Computed values

- ordered Cs0.25K0.75 in Fm-3m: PBE+D4 electronic density of states near the Fermi level (within about 0.2 eV) 0.917 states/eV per atom
- ordered Ge0.5Sn2.5N4 in R-3m: PBEsol average electron effective mass 0.10 mₑ
- ordered MnZr0.5Ti0.5O3 in R3, ε_biax = +3.6% in the (0001) plane: LDA+U (remark: not the ground state) calculated electronic band gap 1.57 eV
- lead aluminum titanium oxide PbAl2TiO6 in P4/mmm, external pressure of 10 GPa: SevenNet-l3i5 (machine-learned potential) volume 9.7 Å3/atom
- rock salt rubidium chloride in Fm-3m: HSEsol calculated electronic band gap 6.02 eV [measured: band gap = 8.3 eV]
- RbKCl2 in P4/mmm: GW (G0W0 from PBE) calculated minimum direct band gap 7.670 eV
- ordered W0.5Mo0.5SSe in Pm, uniaxial [100] strain of +4.5%: GW (G0W0 from PBE) calculated minimum direct band gap 1.957 eV [measured: W0.5Mo0.5SSe (alloy, P63/mmc): optical gap = 1.74 eV (nanostructure, UV-Vis absorbance)]
- rock salt barium monotelluride in Fm-3m: LDA volume 40.6 Å3/atom [measured: volume = 42.62 Å³/atom (diffraction)]
- lead tin titanium sulfide Pb2SnTiS6 in Pmm2: PBE volume 26.6 Å3/atom
- MgSb2O6 in P42/mnm, +3% biaxial strain in the (001) plane: PBE lowest zone-center optical phonon frequency (negative if imaginary) 102.3 cm⁻¹
- Th2Ag in I4/mcm, on the lattice of Th2In: PBEsol electronic density of states near the Fermi level (within about 0.2 eV) 1.424 states/eV per atom
- molybdenum platinum silicide MoPt2Si3 in Pmc2_1: PET-OMat-S (machine-learned potential) volume 15.0 Å3/atom [measured: volume = 14.57 Å³/atom (293 K, diffraction)]
- tin lead sulfide SnPb2S3 in Immm, ε_biax = +4.5% in the (001) plane: PET-MAD-S 1.6 (machine-learned potential) (remark: without LO-TO splitting) maximum zone-center phonon frequency (no LO-TO splitting) 205 cm⁻¹
- half-Heusler ScNiSb: r2SCAN unit-cell edge length a 6.084 Å, density ρ 6.649 g/cm^3, average distance from each atom to its closest neighbor 2.634 Å [measured: a = 6.065 Å (MgAgAs type (half-Heusler))]
- ZnSnN2 in P3m1: PET-OMat-S (machine-learned potential) G_VRH 62.64 GPa, polycrystalline Young's modulus (Hill) 160.8 GPa, C11 228.2 GPa, C12 92.99 GPa, C13 64.98 GPa, C33 216.2 GPa
- potassium indium gold sulfide K6InAuS4 in R-3: PBE directional harmonic mean hole mass ⟨1/m_h*⟩⁻¹ 2.240 mₑ
- InAlP2 in R3m, -2% biaxial strain in the (0001) plane: PBE unit-cell edge length a 3.969 Å, lattice parameter c 80.45 Å, density ρ 3.700 g/cm^3, average distance from each atom to its closest neighbor 2.429 Å, shortest In nearest-neighbour distance 2.502 Å, maximum first-shell bond length around indium 2.575 Å
- zinc monoxide in F-43m, uniaxial [111] strain of -3%: Tersoff (force field) volume 11.7 Å3/atom [measured: unstrained ZnO (P63mc): volume = 11.90 Å³/atom (293 K, diffraction)]
- 3R-copper indium oxide, ε_biax = +2.25% in the (11-20) plane: PW91 E_strain 10.48 meV atom⁻¹, ⟨σ_∥⟩ (tension positive) 5.350 GPa
- silver nickel bismuth oxide AgNi2BiO4 in C2/m: r2SCAN magnetization M 0.12 μB per atom
- Y3Si6N11 in P4bm, uniaxial [001] strain of +2%: mBJ directional harmonic mean hole mass ⟨1/m_h*⟩⁻¹ 1.691 mₑ
- cubic perovskite PbSnO3 in Pm-3m: SCAN ΔE_f -1.53 eV per atom
- SiWO5 in Pm, +1% biaxial strain in the (001) plane: rev-vdW-DF2 (remark: doubtful) average electron effective mass 2.31 mₑ
- Fe3Ni4Hg intermetallic in Pmmm: PBE volume 12.5 Å3/atom